DFT results

WMoS2Se2 (space group P-6m2), -1.5% biaxial strain in the (0001) plane; HSE06@PBE; calculated bandgap: 1.3 eV [expt.: WMoS2Se2 (alloy, P63/mmc): optical gap 1.74 eV (nanostructure, UV-Vis absorbance)]
IrMn (space group P4/mmm, tetragonal); LAK (remark: doubtful); magnetic moment: 1.5 μB per atom
TiTaMo6 (space group P4/mmm, tetragonal), +2% strain applied along the [100] axis; DFT-PBE; electronic DOS in a window of about ±0.2 eV centered on the Fermi energy: 0.590 states/eV per atom; energy difference ΔE with respect to the unstrained lattice: 4.145 meV per atom; σ (uniaxial, tension positive): 4.333 GPa
Rb3TiF7 (space group P4/mbm), -0.5% biaxial strain in the (001) plane; DFT-PBE; energy difference ΔE with respect to the unstrained lattice: 0.268 meV per atom; average in-plane stress (σ_xx + σ_yy)/2 (tensile > 0): -0.166 GPa
MoSSe, isolated sheet; DFT-PBEsol; calculated bandgap: 1.6 eV
In3Ga2AlP6 (space group P3m1, trigonal), (0001)-plane biaxial strain: +2.4%; GFN1-xTB (tight binding); V/N: 25 Å³/atom
ordered Mg0.5Cd0.5S (space group P3m1, trigonal); WC; V/N: 24 Å³/atom
Bi3Fe3S8 (space group R-3m, rhombohedral); DFT-PBE; electronic DOS in a window of about ±0.4 eV centered on the Fermi energy: 0.702 states/eV per atom; DOS spin polarization near E_F: -56.79 %; maximum local spin moment: 3.536 Bohr magnetons
ordered Sn0.5Si0.5O2 (space group F-43m, cubic); DFT-PBE; ΔH_f: -2.0 eV atom⁻¹
NbZrTi2O8 (space group Pmm2, orthorhombic); MACE-MPA-0 (machine-learned potential); V/N: 11 Å³/atom
inverse spinel ferrosoferric oxide, (001)-plane biaxial strain: -1.6%; DFT-PBEsol; magnetic moment: 0.6 μB per atom [expt.: unstrained Fe3O4 (Fd-3m): saturation moment per atom 0.586 μB (approximate)]
GaInO3 (space group P63/mmc, hexagonal); DFT (r2SCAN); V/N: 12 Å³/atom [expt.: volume 11.42 Å³/atom (diffraction)]
rutile stannic oxide, -2% strain applied along the [001] axis; DFT-PBEsol; energy difference ΔE with respect to the unstrained lattice: 4.852 meV per atom; σ (uniaxial, tension positive): -6.285 GPa
Ba2WCrO6 (space group I4/mmm); PBE+U; unit cell dimension a: 5.957 angstrom; lattice parameter c: 8.046 angstrom
ordered AlSb0.25P0.25As0.5 (space group Pm, monoclinic), -3% (001) biaxial strain, out-of-plane dimension fixed; DFT-PBE; calculated minimum direct band gap: 0.521 eV
TaWAs2 (space group Pmm2, orthorhombic), (100)-plane biaxial strain: -2.4%; PET-OMat-S (machine-learned potential); wavenumber of the lowest-lying optical phonon at the Brillouin zone centre (negative if imaginary): 75.37 cm-1
Sr2TiMnO6 (space group Fm-3m, cubic); DFT (LDA) (remark: not the ground state; doubtful); electron band mass: 0.53 mₑ
tungsten mononitride (space group P63/mmc, hexagonal); DFT-PBE; electronic DOS in a window of about ±0.2 eV centered on the Fermi energy: 0.408 states/eV per atom; average electron speed at the Fermi level: 7.953 10⁵ m/s; energy relative to the WC-type phase: -102.0 meV per atom
ordered Zr0.25Ti0.75O2 (space group P2/m, monoclinic), (010)-plane biaxial strain: -1%; GFN1-xTB (tight binding); V/N: 10 Å³/atom
Cd4Hg2SeS5 (space group P3m1, trigonal), (11-20)-plane biaxial strain: +4.5%; DFT-PBE; average in-plane stress (σ_xx + σ_yy)/2 (tensile > 0): 3.422 GPa
YScInN3 (space group P-3m1), +2% biaxial strain in the (0001) plane; DFT-PBE; strain perpendicular to the (0001) plane: -0.982 %
Hg2AsCl (space group P3m1); DFT-PBEsol; ΔH_f: -0.1 eV atom⁻¹
Ag3Cu3In2 (space group Pmm2); PET-OMat-S (machine-learned potential) (remark: without LO-TO splitting); highest phonon wavenumber at q = 0 (without LO–TO splitting): 185 cm-1
In3AuP4 (space group Pmmm); DFT (r2SCAN); electronic DOS in a window of about ±0.2 eV centered on the Fermi energy: 0.341 states/eV per atom
lead titanium oxide (space group Pm-3m, cubic), constrained to the PbHfO3 lattice; DFT-PBE; Hill shear modulus: 54.75 GPa; modulus of elasticity (Hill average): 135.8 GPa; elastic stiffness coefficient c11: 130.4 GPa; elastic stiffness coefficient c12: 65.49 GPa; elastic stiffness coefficient c44: 77.68 GPa [expt.: unstrained PbTiO3 (P4mm): Young's modulus 81 GPa (298 K); unstrained PbTiO3 (cubic paraelectric, Pm-3m): C11 234 GPa (783 K), C44 62 GPa (783 K)]
ordered Cd0.5Zn0.5Sb2 (space group F222, orthorhombic); PET-OMat-S (machine-learned potential); Hill shear modulus: 15.75 GPa; modulus of elasticity (Hill average): 40.25 GPa; ν_H: 0.278; longitudinal wave speed c_L in a polycrystal: 2.924 km/s; isotropic aggregate V_S: 1.622 km/s; Debye temperature derived from elastic moduli: 171.7 K
Si4GeC3 (space group Cm, monoclinic), +0.75% strain applied along the [010] axis; revPBE; electronic DOS in a window of about ±0.2 eV centered on the Fermi energy: 0.121 states/eV per atom
NaBiTe2 (space group R-3m, rhombohedral); DFT-PBE; density ρ: 6.008 g/cm3; nearest-neighbor distance averaged over all atoms: 3.201 angstrom; unit cell dimension a: 4.511 angstrom; lattice parameter c: 22.93 angstrom; avg. NN distance at the Na site (6 neighbors): 3.290 angstrom
tantalum(V) oxide (space group Cmmm, orthorhombic), (001)-plane biaxial strain: -1%; rev-vdW-DF2; harmonic average of the effective mass of holes over crystal directions: 1.996 mₑ; energy difference ΔE with respect to the unstrained lattice: 5.191 meV per atom; average in-plane stress (σ_xx + σ_yy)/2 (tensile > 0): -6.192 GPa
cubic hafnium dioxide (space group Fm-3m, cubic); DFT-PBEsol (remark: doubtful: it includes the strain energy of another functional's geometry); ΔH_f: -3.5 eV atom⁻¹ [expt.: HfO2 (phase not stated): formation enthalpy -271 kcal/mol (298 K)]
ordered Ba0.5Ca0.5MnBi2 (space group P4mm, tetragonal), (100)-plane biaxial strain: -2%; DFT-PBEsol (remark: not the ground state); V/N: 28 Å³/atom
MnFeCo3Ni3 (space group R-3m, rhombohedral), (0001)-plane biaxial strain: +1.6%; SevenNet-0 (machine-learned potential); V/N: 11 Å³/atom